Calculated properties

crystal; symmetry; system; observed; theory; remark; result
amorphous Ga-Zn mixed oxide with a molar Ga-to-Zn ratio of 5:1; -; "O atom (of a hydroxyl; neighbours Ga at 1.85 Å (which has 4 O), Zn at 2.01 Å (5 O); H at 0.966 Å; 0.97 Å from the defect) at interstitial H (charge +1; as a hydroxyl; nearest metals Ga at 2.5 Å, Zn at 2.6 Å, Ga at 2.8 Å, Ga at 3.4 Å and Zn at 3.5 Å)"; -; HSE06 on r²SCAN geometries; "such values missed their lab check; a learned potential made the glass; includes a lasting rearrangement of the glass; the sign means little, as η is near 1"; "¹⁷O quadrupolar coupling constant C_Q 7.40 MHz; ηQ 0.99"
L21 LaAg2In; -; -; a = 7.156 Å (diffraction); r²SCAN; the lattice has imaginary phonons at 295 K in one or more functionals; cell length a 7.203 angstrom
InGaZnO4 in a low-density amorphous state at 5.24 g/cm³; -; "O atom (bonded to 2 In and 2 Zn; 2.56 Å from the defect) at interstitial H (charge -1; as H on metal; nearest metals Zn at 1.6 Å, Zn at 1.7 Å, Ga at 2.7 Å, Zn at 3.1 Å and In at 3.1 Å)"; -; HSE06 on r²SCAN geometries; "such values missed their lab check; a learned potential made the glass; usually not the lowest form at this charge; the sign means little, as η is near 1"; ¹⁷O quadrupolar coupling constant C_Q -2.31 MHz
gaseous W(OH); -; name: hydroxotungsten; -; PBE0-D3(BJ)//ωB97X-D3(BJ); "not checked against measurements; a ground state's spin is unsure"; "first vertical ionization energy 7.21 eV; IP_ad 7.15 eV; VEA 0.85 eV; adiabatic EA 0.93 eV"
bare Ru(0001) surface; -; (2,4-dimethylpentadienyl)(ethylcyclopentadienyl)ruthenium adsorbed, 1.01 nm² periodic slab, gas held at 10 Pa; -; transition-state theory on rev-vdW-DF2//r²SCAN+rVV10; "this method missed its lab check on desorption; crowded by its periodic images; the adsorbed molecule has a nearly broken bond"; log10 θeq of the intact molecule at 250 °C, neglecting reactions 0.0
cleavage of the Si–N bond in the silicon nitride model cluster Si(OH)3-NHSiH3 by aqueous HF2⁻ in the presence of NH4⁺; -; associative mechanism, not the lowest pathway located, 3 additional explicit waters, preformed etchant complex at 1 mol/L; -; LC-ωPBE-D3(BJ)/SMD//B3LYP-D4; "this method missed its lab check; ωB97M-V's Si-N barriers are far below those from measured etch rates"; ΔG‡(25 °C, largest rise from reactants or any earlier minimum) 63.3 kJ mol⁻¹
aqueous conversion of [RuO3(OH)(H2O)]⁻ (trigonal bipyramidal, triplet) to [RuO2(OH)3]⁻ (trigonal bipyramidal, singlet); -; balanced with H2O(l); -; ωB97M-V/SMD//B3LYP-D4 with 12 explicit outer waters and a learned potential's vibrations; "not checked against measurements; unsure by about 10 kJ/mol"; Gibbs energy change under standard-state conditions at 25 °C 20.0 kJ mol⁻¹
amorphous In-Ga-Zn-O (In:Ga:Zn = 1:1:4); -; "O atom (bonded to 4 Zn; 2.72 Å from the defect) at interstitial H (charge +1; as a hydroxyl; nearest metals Zn at 2.3 Å, Zn at 2.4 Å, Zn at 2.5 Å, Zn at 2.6 Å and In at 2.7 Å)"; -; HSE06 on r²SCAN geometries; "such values missed their lab check; a learned potential made the glass"; ¹⁷O quadrupolar coupling constant C_Q 1.80 MHz
cubic Au-Al compound AuAl2; Fm-3m; jump of one matrix gold atom into an adjacent vacant gold site, d = 4.25 Å, Δ(x, y, z) = (0, 0.5, 0.5) in fractional coordinates; -; PBEsol + a wind-force scattering model; the same calculation in r2SCAN missed its lab check; electromigration wind-force coefficient K, Z*_wind × ρ, with j parallel to the jump vector (negative = force in the direction of electron flow) -251 uOhm cm
one Ga atom on a substrate-free GaSe single layer with an isolated Se vacancy in the uppermost Se plane; -; adsorption from the upper side, relaxed; -; r²SCAN+rVV10; -; "Bader charge on the Ga atom 0.27 e; Hirshfeld magnetic moment of Ga 0.25 μB; N↑ − N↓ 1 μB; minimum Ga-Ga distance 2.80 angstrom"
interstitial hydrogen in amorphous gallium zinc oxide (Ga:Zn = 1:1); -; -; -; HSE; "a learned potential made the glass; the activation energy is too high, to judge by measurements"; standard deviation over samples of the barrier to long-range migration out of the deepest site, charge state +1 0.07 eV
amorphous In-Ga-Zn-O (In:Ga:Zn = 3:2:1); -; "In atom (neighbours O at 2.05, 2.13, 2.13, 2.19 and 2.22 Å; nearest metal In at 3.06 Å; 4.76 Å from the defect) at an O vacancy (charge +1; the missing O was bonded to 1 In and 2 Ga; nearest metals In at 2.1 Å, Ga at 2.2 Å, Ga at 2.4 Å, Ga at 3.2 Å and In at 3.8 Å)"; -; r²SCAN; "a learned potential made the glass; this form is never the stable one in HSE06"; "integrated s spin density within the atom's PAW sphere 0.002 electrons; on-site p spin magnetisation within the PAW radius 0.001 electrons; local d spin magnetization in the PAW sphere 0.000 electrons"
rhombohedral B13C2; R-3m; relaxed using the r2SCAN functional; -; HSE; -; "ballistic conductance per unit area across the (0001) plane 0.493 ×10¹⁵ S/m²; ballistic conductance per unit area across the (10-10) plane 0.341 ×10¹⁵ S/m²; ballistic conductance per unit area across the (11-20) plane 0.339 ×10¹⁵ S/m²; ballistic conductance per unit area across the (10-11) plane 0.360 ×10¹⁵ S/m²"
gaseous SnMe3Ph; -; name: trimethyl(phenyl)tin; -; ωB97X-D3(BJ); -; "Hirshfeld charge q(Sn) 0.51 e; Hirshfeld charge q(CH3) of each methyl ligand -0.12 e; Hirshfeld charge on the phenyl ligand -0.14 e"
orthorhombic lutetium iridium silicide Lu2Ir3Si5; Ibam; c < a < b setting; a = 9.915, b = 11.287, c = 5.722 Å (orthorhombic U2Co3Si5 type, 300 K, Ibam setting, powder XRD, on the paper's own axes); r²SCAN; -; "cell length a 9.950 angstrom; lattice parameter b 11.279 angstrom; lattice parameter c 5.749 angstrom"
Ir(EtCp)(cod) adsorbed on Ir(111) precovered with 1.2 (EtCp) per nm²; -; 1.61 nm² cell, cod: 1,5-cyclooctadiene; -; r²SCAN+rVV10//rev-vdW-DF2; the same calculation in rev-vdW-DF2 missed its lab check on clean surfaces; E_ads (negative if bound) -1.63 eV
rutile TiO2 with 1 Hf for Ti in 8 formula units; -; (001) film at 0% biaxial strain, space group C2/m, the ideal rutile cell's axes a ≤ b, single domain at 0 K and fixed strain; -; LDA; "the same calculation in r2SCAN+rVV10 missed its lab check; undoped rutile TiO2 comes out much too soft"; "smallest principal component of the static permittivity tensor 139; intermediate principal value of the static permittivity tensor 164; maximum static dielectric eigenvalue ε_max 250"
a Si dangling bond (backed by three O) near the interface of SiO2 on Si0.75Ge0.25(110) strained to Si; -; 4.3 Å into the amorphous SiO2 from interface 2, total charge 0, reaction: Si• + HF → Si-F + H; -; LC-ωPBE + transition-state theory with a kT/h prefactor; "one path at one site in one model; not checked against measurements"; "log10(k_forward [s⁻¹]), ZPE included, at 125 °C 5.2; log10(k_forward [s⁻¹]), ZPE included, at 400 °C 8.6; log10 of the ZPE-corrected reverse rate constant in s⁻¹ at 125 °C -10.6; log10 of the ZPE-corrected reverse rate constant in s⁻¹ at 400 °C -0.8"
freestanding (011)-oriented monoclinic Hf0.5Zr0.5O2 (P21/c) thin film with a thickness of 8 cation layers; -; Hf/Zr alternating plane by plane, after adsorption of 1 H2O per side per 38 Å² cell; -; PBEsol on r²SCAN+rVV10 geometries; not checked against measurements; relative energy (references: bulk monoclinic P21/c and free H2O, 0 K) 197.8 meV per cation
aqueous cleavage of the Si-Si bond of Si(OH)-Si at a corner of a ten-atom cage cut from silicon and capped with H, as on a (111) face (a cluster model of silicon) by F⁻; -; extra explicit waters: 3, etchant: 1 M, mechanism: associative; -; ωB97M-V/SMD//B3LYP-D4; "this method missed its lab check; no saddle was found, so a constrained structure stands in for it"; relative electronic energy of TS2 (Si–Si scission, separated reactants = 0) -15.4 kJ mol⁻¹
perovskite phase of BaSnO3; -; (110) film at +2% biaxial strain, space group Ibam, pseudocubic axes a ≤ b; -; GGA-PBEsol; "the same calculation in r2SCAN+rVV10 missed its lab check; its symmetry isn't settled; r2SCAN+rVV10 missed a lab check of how strain shifts anatase's soft mode"; "frequency of the soft mode polarized along a 105 cm⁻¹; wavenumber of the soft transverse optical phonon polarised along b 105 cm⁻¹; soft-mode frequency along the c axis 122 cm⁻¹"
amorphous In-Ga-Zn-O (In:Ga:Zn = 1:3:6); -; "Zn atom (bonded to 4 O; to 5 O without the defect; 3.78 Å from the defect) at an O vacancy holding one H (charge -1; as H on metal; the missing O was bonded to 2 Ga and 2 Zn; nearest metals Ga at 1.3 Å, Zn at 1.8 Å, Zn at 2.0 Å, Zn at 3.1 Å and Ga at 3.6 Å)"; -; r²SCAN; "such values missed their lab check; a learned potential made the glass; metals trap two of the electrons, and in HSE06 such forms are almost never as stable as charge +1; includes a lasting rearrangement of the glass"; "⁶⁷Zn C_Q -13.4 MHz; ηQ 0.55"
Ir(EtCp) adsorbed on Al/Ir-terminated IrAl(110); -; -; -; RPBE//rev-vdW-DF2; the same calculation in rev-vdW-DF2 missed its lab check; formation energy (reference species: Ir(s), CH4(g), H2(g)) 8.03 eV
polar orthorhombic (Pca21) ZrO2 with Ce on 6.25% of the cation sites; -; (001) film at -2% biaxial strain, one quasi-random Zr30Ce2O64 cell, uniform polarization reversal with the polar and spacer layers swapping roles; -; r²SCAN; "the same calculation in r2SCAN+rVV10 missed its lab check; real films switch at far lower fields"; "intrinsic coercive field from the maximum slope of the switching path, forward 8.9 MV/cm; Ec,int from the path's maximum slope, backward direction 8.9 MV/cm"
tetragonal Hf0.5Zr0.5O2:Si (P42/nmc, Si at 6.25% of cations); -; -1% biaxial strain relative to the polar phase's (001) plane, lowest-energy orientation for this phase, one Hf15Zr15Si2O64 SQS cell; -; r²SCAN; "not checked against measurements; the tetragonal cell is distorted, and is tetragonal only on average"; computed band gap (counting any defect levels) 4.73 eV
interstitial H near the interface of nitrided SiO2 on the polar faces of 4H-SiC; -; 2.1 Å into the 4H-SiC from interface 2, the C face, (000-1), of 4H-SiC against nitrided SiO2, bonded to 1 C at charge +1, bonded to 1 C at charge -1; -; HSE; one site in one model; "net spin magnetic moment in charge state +1 0.00 μB; H–C bond length, the shortest bond of the H atom, in charge state +1 1.089 angstrom; atomic charge of H in the intrinsic atomic orbital basis, charge state +1 0.12 e"
cubic indium aluminum arsenide In3AlAs4; P-43m; chromium at the aluminum position, ordered phase of the alloy; -; HSE; -; "nearest-neighbour Cr–As distance, charge state +1 2.44 angstrom; Cr off-site displacement, q = +1 0.01 angstrom; nearest-neighbour Cr–As distance, charge state 0 2.48 angstrom; Cr off-site displacement, q = 0 0.11 angstrom; nearest-neighbour Cr–As distance, charge state -1 2.52 angstrom; Cr off-site displacement, q = -1 0.00 angstrom"
amorphous phase of MgSiO3; -; one H2 molecule, transition state at the bottleneck of one cell, in a ring of 2 Mg, 3 Si and 5 O atoms, centered 1.98 Å from the nearest atom of the unperturbed glass, shortest contact H–O 1.96 Å; -; r²SCAN+rVV10; "a learned potential made the glass; bonds of the glass change"; "highest harmonic frequency from the guest-only partial Hessian 4300 cm⁻¹; harmonic vibrational frequency of the guest's 2nd highest mode with the glass atoms frozen 880 cm⁻¹; 3rd highest harmonic eigenfrequency of the guest with the glass immobilised 850 cm⁻¹; 4th highest harmonic frequency of the guest (host atoms fixed) 710 cm⁻¹; 5th highest harmonic frequency of the guest (host atoms fixed) 480 cm⁻¹"
6-layer stack of H-MoTe2 in AbA BcB CaC AbA BcB CaC stacking; -; stacking written from the bottom layer up, anion sites capitalized; -; optB86b-vdW; not checked against measurements; "VBM relative to the vacuum level above -5.031 eV; CB edge position vs. top vacuum level -4.310 eV"
p(2×2)-reconstructed Si(100) (initially bare, buckled dimers) after an uptake of 13.5 F atoms nm⁻²; -; one impact of a neutral 25 eV Ar atom, incident along the normal, aimed at a point 0.1 Å from the highest Si atom, on a line that passes 1.30 Å from F 0.8 Å above the top and 1.50 Å from F 0.6 Å above the top, slab at 0 K; -; r²SCAN molecular dynamics; one trajectory, not a mean; "final kinetic energy of the remaining atoms after 569 fs 4.44 eV; rise in the system's potential energy when the run ends at 569 fs 6.68 eV; accumulated damping loss E_damp to the surrounding solid at the last time step (t = 569 fs) 9.04 eV"
gaseous SbCl2(SMe)⁻; -; doublet, anion of: dichloro(methanethiolato)antimony; -; ωB97X-D3(BJ); -; "maximum Hirshfeld spin population on a single Cl atom 0.05; Hirshfeld spin population on the methanethiolato ligand 0.11"
m-HfO2; -; interstitial ruthenium, net magnetization 2 μB (q = +2), 1 μB (q = +1); -; DD-r²SCAN; "the spin is unsure; the host also self-traps holes; such barriers missed their lab check, and real ones can be far lower"; "classical barrier to hole trapping by the defect in charge state +1, from configuration-coordinate curves 1.51 eV; activation barrier for capture of a hole at charge +1, Marcus model 1.46 eV"